DFT results

HSE06 hybrid DFT predicts that BeOsGe [I4mm] has an energy of formation of -0.32 eV/atom. r2SCAN meta-GGA gives ordered chalcopyrite ZnSnP2 (-3% uniaxial strain along [110]) (remark: without LO-TO splitting) a top optical phonon of 363 cm-1. GGA-PBEsol gives CaSb2SnO6 [R3] (remark: doubtful) a mean electron mass of 0.88 m_e. GGA-PBEsol predicts that GaO [Imm2] (+1% uniaxial strain along [010], other dimensions held) (remark: without LO-TO splitting) has a top optical phonon of 618 cm-1. r2SCAN meta-GGA predicts that Cs2CrF5 [P4/mmm] (remark: doubtful) has a mean electron mass of 1.45 m_e. r2SCANh predicts that ordered Ga0.6Al0.4N [I-4m2] (at 2 GPa) has a theoretical band gap of 3.75 eV. Experimentally, Ga0.6Al0.4N (alloy, wurtzite, P63mc) has a band gap of 4.22 eV (film, 295 K, optical transmission). WC gives InAs [Pa-3] a lowest optical phonon at the zone centre (negative if imaginary) of 42.44 cm⁻¹. HLE16 predicts that CsGaAsH [P3m1] (remark: doubtful) has a hole mass (harmonic mean over directions) of 0.273 m_e. AK13 predicts that CsKAuP [P21/m] has a mean electron mass of 0.44 m_e. HSE06 hybrid DFT gives Al3PAs2 [Imm2] a theoretical smallest direct gap of 2.301 eV. GGA-PBEsol gives Pd3PtPb4 [Pm] (on the lattice of Pd3PtSn4) a lowest optical phonon at the zone centre (negative if imaginary) of 57.14 cm⁻¹. DFT-LDA predicts that Ba4Ca2HfO8 [I4/mmm] has a volume of 18.2 Å³/atom.